Simulation summary

At the LAK level, W6ZnSiSe6 [P-6, hexagonal] shows a N(E) within ~0.4 eV of EF of 0.288 states/eV per atom.
According to MACE-MPA-0 (machine-learned potential), Ag3Cu3Sn2 [Pmm2, orthorhombic] has a Voigt–Reuss–Hill shear modulus of 20.83 GPa and an aggregate Young's modulus Y (VRH) of 57.39 GPa.
At the MACE-MPA-0 (machine-learned potential) level, In2Al3As3Sb2 [R3m, rhombohedral] (remark: without LO-TO splitting) shows a maximum zone-center phonon frequency (no LO-TO splitting) of 334 cm⁻¹.
Experiment gives ZnSnO3 (R-3) an optical gap of 3.7 eV (at an unstated temperature, by optical absorption). At the HSEsol level, zinc tin trioxide (ZnSnO3) [C2/m, monoclinic] shows a calculated smallest direct gap of 2.294 eV.
According to SevenNet-0 (machine-learned potential), BaSrRu2O6 [Amm2, orthorhombic] (+0.5% uniaxial strain along [100]) has a total energy per atom referenced to zero strain of 0.169 meV/atom and a uniaxial tensile stress (negative in compression) of 0.815 GPa.
At the HSE06@PBE level, Ba2LaNbO6 [C2/m, monoclinic] (-2.4% biaxial strain in the (001) plane) shows a calculated smallest direct gap of 5.131 eV.
According to PET-MAD-S 1.6 (machine-learned potential), SrCaHf2O6 [I-42m, tetragonal] (-3.6% biaxial strain in the (001) plane, other dimensions held) has a total energy per atom referenced to zero strain of 42.83 meV/atom and an average in-plane stress (tensile positive) of -15.62 GPa.
According to DFT (r2SCAN), ThCo2Sn2 [P4/nmm] (spins alternating (110) planes) has a net magnetization of 0.06 μB/atom.
At the vdW-DF level, aluminum orthoniobate (AlNbO4) [P-4m2, tetragonal] (at 5 GPa) (remark: doubtful) shows a direction-averaged hole mass mh (harmonic mean) of 1.675 m0.
When Si (Fd-3m) is measured, the smallest direct gap is 3.29 eV (single crystal, 300 K, low-field Schottky-barrier electroreflectance). According to hybrid DFT (HSE06), 2H-elemental silicon has a calculated smallest direct gap of 1.748 eV.
According to DFT-LDA, TiCu [P-6m2, hexagonal] (-1.6% biaxial strain in the (0001) plane) (remark: doubtful) has a total energy per atom referenced to zero strain of 4.896 meV/atom and an average in-plane stress (tensile positive) of -4.408 GPa.
According to PET-OMAD-S (machine-learned potential), PtS [P42/mmc] (+1.5% biaxial strain in the (100) plane, other dimensions held) has a lowest zone-centre optic mode frequency (negative when imaginary) of 98.04 cm⁻¹.
At the DFT (PBEsol) level, B7N6P [I-4m2] shows an a-axis lattice constant of 2.636 Å, a length of lattice vector c of 26.41 Å, a ρ_calc of 3.450 g/cm3 and an average distance from each atom to its closest neighbor of 1.605 Å.
According to HSE06@PBE, Ru4GeSi3 [R3, rhombohedral] (+1% biaxial strain in the (0001) plane) (remark: doubtful: the step to a band edge, which was taken from another method's bands, may not hold here) has a calculated Eg of 0.26 eV.
At the PBE+D3(BJ) level, In4TeSe2S [P3m1, trigonal] (remark: without LO-TO splitting) shows a maximum zone-center phonon frequency (no LO-TO splitting) of 244 cm⁻¹.
According to hybrid DFT (HSE06), scandium orthoaluminate (ScAlO3) [R3c, rhombohedral] has a calculated Eg of 6.68 eV.
At the EAM (force field) level, Ta2WMo2 [Fmmm, orthorhombic] (+3% biaxial strain in the (001) plane) shows a mean atomic volume of 17.1 Å³ per atom.
According to PET-OMat-S (machine-learned potential), MgCd3Zn2S6 [P3m1, trigonal] has a C44 of 18.51 GPa, a Poisson's ratio (Hill) of 0.335, a polycrystalline longitudinal sound velocity of 4.609 km/s, a transverse elastic wave velocity in the polycrystal of 2.296 km/s and a θD from the mean sound velocity of 267.4 K.
According to SCAN, VNbO4 [Cmmm, orthorhombic] has a net magnetization of 0.32 μB/atom.
At the DFT (PBEsol) level, TaSn2S3Se3 [P3m1, trigonal] (at 1.5 GPa) shows a calculated Eg of 0.00 eV.
At the DFT (PBEsol) level, InGa2AlO6 [R3] (+3% uniaxial strain along [0001], other dimensions held) shows a total energy per atom referenced to zero strain of 7.704 meV/atom and a uniaxial tensile stress (negative in compression) of 8.876 GPa.
According to PET-OMat-S (machine-learned potential), MnFeCo3Pt3 [R-3m, rhombohedral] has an incompressibility of 161 GPa.
Experimentally, NiAl3 (orthorhombic, Pnma) has a formation enthalpy of -36 kcal/mol (298 K). At the DFT (r2SCAN) level, nickel trialuminide (NiAl3) [R-3m, rhombohedral] shows an E_form of -0.24 eV atom⁻¹.
According to r²SCAN+D4, CuSbCl2I2 [P3m1, trigonal] (at 1 GPa) has a N(E) within ~0.2 eV of EF of 0.619 states/eV per atom.
According to PBE+D3(BJ), BiNbI8 [C2/m] has a calculated smallest direct gap of 0.377 eV.
According to PBE+U, Na13LiMn2O9 [P3, trigonal] has a highest spin moment of any atom of 4.510 Bohr magnetons.
According to DFT (r2SCAN), WCrO4 [P-42_1m, tetragonal] (-1.5% biaxial strain in the (110) plane) has a net magnetization of 0.00 μB/atom.
In experiments on WMoS2Se2 (alloy, P63/mmc), the optical gap is 1.74 eV (nanostructure, UV-Vis absorbance). At the HSE06@PBE level, WMoS2Se2 [Cm] shows a calculated Eg of 1.22 eV.
According to DFT (PBEsol), HfTaN2 [P-6m2] (+0.5% uniaxial strain along [0001]) has a mean atomic volume of 10.9 Å³ per atom.
At the DFT (PBE) level, GaB3P4 [Amm2, orthorhombic] (Ima2 order) (remark: doubtful: it includes the strain energy of another functional's geometry) shows an E_form of -0.17 eV atom⁻¹.
According to DFT (r2SCAN), K2TaSbO6 [P4/mmm, tetragonal] (remark: doubtful) has a direction-averaged hole mass mh (harmonic mean) of 1.223 m0.
At the PET-OMat-S (machine-learned potential) level, Ba2ZrTiO6 [P4/mmm, tetragonal] (+1.5% biaxial strain in the (001) plane, other dimensions held) shows a total energy per atom referenced to zero strain of 7.029 meV/atom and an average in-plane stress (tensile positive) of 5.117 GPa.